DFT results

GaInAlN3 (space group P4mm, no. 99) / PBEsol / crystallographic density D_x 6.438 g/cm^3 / ⟨d_NN⟩ 1.999 angstrom / unit cell dimension a 2.935 angstrom / lattice constant c 15.19 angstrom / mean distance between the gallium site and the 6 closest atoms 2.225 angstrom
D022-TiGa3 (space group I4/mmm) / PBEsol / crystallographic density D_x 7.018 g/cm^3 / ⟨d_NN⟩ 2.649 angstrom / unit cell dimension a 3.746 angstrom / lattice constant c 8.670 angstrom / mean distance between the gallium site and the 12 closest atoms 2.793 angstrom [measured: a = 3.795, c = 8.748 Å (diffraction)]
In2TeSe (space group R3m, no. 160) / PBE+D3(BJ) (remark: doubtful) / crystallographic density D_x 5.615 g/cm^3
Hg2MgSeTe2 (space group I-4m2, no. 119) / PBE / crystallographic density D_x 6.180 g/cm^3 / ⟨d_NN⟩ 2.777 angstrom / unit cell dimension a 4.602 angstrom / lattice constant c 19.27 angstrom / mean distance between the magnesium site and the 4 closest atoms 2.809 angstrom